| compound | space group | system | theory | remark | result | measured |
|---|---|---|---|---|---|---|
| B2CS | I-42d | - | GLLB-SC | - | m_e* 0.37 m0 | - |
| Ti₃Ir₂CuGa₂Al | Amm2 | - | SevenNet-0 (machine-learned potential) | - | formation energy -0.69 eV/atom | - |
| Na₂CdPb | F4̄3m | - | PET-OMAD-S (machine-learned potential) | without LO-TO splitting | maximum zone-center phonon frequency (no LO-TO splitting) 164 cm^-1 | - |
| Cu₂HgPbS₄ | I4̄2m | at 4 gigapascals | r2SCAN | - | cell length a 5.526 Å; cell length c 11.02 Å; volumetric mass density 6.545 g/cm³; mean nearest-neighbour distance 2.328 Å; shortest center-to-vertex distance in the S coordination polyhedron 2.257 Å; distance from sulfur to the furthest atom in its first coordination sphere 2.557 Å | - |
| NbIr₄ | I4/m | - | HSE06 | without LO-TO splitting | maximum zone-center phonon frequency (no LO-TO splitting) 195 cm^-1 | - |
| Cd3Hg2Se5 | I-4m2 | -2% uniaxial strain along [100] | HSE12 | - | volume 28.8 Å³ per atom | - |
| Hf8Rh2AgAu | I4/mmm | - | r2SCAN | - | cell length a 4.574 Å; cell length c 22.39 Å; volumetric mass density 13.74 g/cm³; mean nearest-neighbour distance 2.901 Å; shortest center-to-vertex distance in the Ag coordination polyhedron 2.983 Å; distance from silver to the furthest atom in its first coordination sphere 3.235 Å | - |
| TlCdInI₆ | P312 | - | r2SCAN | - | volume 42.8 Å³ per atom | - |
| Zr6PtSb2 | P-62m | - | r2SCAN | without LO-TO splitting | maximum zone-center phonon frequency (no LO-TO splitting) 223 cm^-1 | - |
| trigonal BaSi₂ | P3̄m1 | at 6 gigapascals | OFR2 | - | volume 22.7 Å³ per atom | BaSi2 (P-3m1) at ambient pressure: volume = 25.20 Å³/atom (diffraction) |
| Mg4SiGeO8 | F-43m | - | r2SCAN+D3(BJ)-ATM | - | volume 9.6 Å³ per atom | - |
| BiSb₃S₄Te₂ | Cm | - | r2SCAN+D3(BJ) | - | volume 27.5 Å³ per atom | - |
| NiAs-type MgTe | - | biaxially strained by +0.5% in the (0001) plane | AM05 | - | lowest optical-branch frequency at the BZ center (negative for an imaginary mode) 93.11 cm^-1; mean high-frequency relative permittivity 9.039; direction-averaged n(0) 3.006; birefringence Δn (n_e − n_o) 0.022 | - |
| ordered In₀.₅Ga₀.₅Y₂P₃ | Cm | - | r2SCAN+SOC | doubtful: it includes the strain energy of another functional's geometry | formation energy -1.06 eV/atom | - |
| ordered Mg₀.₄Zn₀.₆S₀.₄Se₀.₆ | R3m | - | PBEsol | - | lowest optical-branch frequency at the BZ center (negative for an imaginary mode) 35.55 cm^-1; mean high-frequency relative permittivity 5.876; direction-averaged n(0) 2.424; birefringence Δn (n_e − n_o) -0.066 | - |
| AgGa₃As₂Se₂ | P4̄m2 | - | HSE06 | - | cell length a 4.008 Å; cell length c 12.00 Å; volumetric mass density 5.385 g/cm³; mean nearest-neighbour distance 2.478 Å | - |
| Nb₂FePtSn₂ | I4̄2d | +3% equibiaxial strain in (100), other strain components zero | PET-OMat-S (machine-learned potential) | - | E_strain 36.51 meV/atom; mean in-plane normal stress in the tension-positive convention 9.409 GPa | - |
| LaAg₂Al₂ | I4/mmm | +2% [110] uniaxial strain | MACE-MPA-0 (machine-learned potential) | without LO-TO splitting | maximum zone-center phonon frequency (no LO-TO splitting) 301 cm^-1 | - |
| ordered Hg₀.₅Cd₀.₅S₀.₅Se₀.₅ | Pmm2 | - | HSE06 | - | calculated minimum vertical band gap 0.851 eV | - |
| InAlSe₃ | R3c | - | PET-OMAD-S (machine-learned potential) | - | bulk elastic modulus 70 GPa | - |
| Tl₄PI | R3̄m | in the unit cell of Cs₄PI | PBEsol | without LO-TO splitting | maximum zone-center phonon frequency (no LO-TO splitting) 159 cm^-1 | - |
| zincblende MgSe | - | - | PBEsol0 | - | calculated VBM–CBM gap 4.16 eV | band gap = 4.0 eV (zincblende) |
| TeS | P6₃/mmc | - | SCAN+rVV10 | - | N(E) within ~0.2 eV of E_F 0.584 states/eV per atom; relative energy E_rel (reference: P1 structure) 294.6 meV/atom | - |
| Cd4SSe2Te | R3m | - | HSE06 | - | calculated minimum vertical band gap 0.825 eV | - |
| L12 VIr₃ | - | - | optB88-vdW | - | N(E) within ~0.2 eV of E_F 0.598 states/eV per atom; ⟨v_F⟩ 4.553 10⁵ m/s | - |
| ScPdGa | P6̄m2 | - | HSE12 | - | lowest optical-branch frequency at the BZ center (negative for an imaginary mode) 106.5 cm^-1 | - |
| delafossite CuFeO2 | R-3m | - | HSE06 | - | largest single-site spin moment (m_max) 4.181 μ_B | ordered moment = 4.4 μB (for Fe, by neutron diffraction) |
| ZrZnAg2 | I-4m2 | - | WC | - | N(E) within ~0.2 eV of E_F 0.403 states/eV per atom; ⟨v_F⟩ 4.604 10⁵ m/s | - |
| BaCoF₆ | R3̄m | - | r2SCAN+rVV10 | - | volume 13.7 Å³ per atom | - |
| Mg₄Pt₃AuGa₂ | C2 | biaxially strained by +1% in the (001) plane | PBEsol | - | N(E) within ~0.2 eV of E_F 0.315 states/eV per atom; E_strain 1.821 meV/atom; mean in-plane normal stress in the tension-positive convention 1.666 GPa | - |
| CsRbHCl | R3m | biaxially strained by -0.8% in the (0001) plane | PET-OMat-S (machine-learned potential) | - | E_strain 0.263 meV/atom; mean in-plane normal stress in the tension-positive convention -0.153 GPa | - |
| GaGeIO₆ | P312 | - | r2SCAN+rVV10 | - | m_e* 0.82 m0 | - |